First-principles data

When scheelite-type BiNaO8W2 (I-4) is calculated with HSE06 hybrid DFT, the calculated minimum direct energy gap is 4.74 eV, the calculated fundamental gap including spin–orbit effects is 3.64 eV and the calculated minimum direct band gap with spin-orbit coupling is 4.02 eV. When BiNaO8W2 (alloy, I41/a) is measured, the band gap is 3.6 eV (10 K, optical transmission) and the band gap is 3.5 eV (300 K, optical transmission).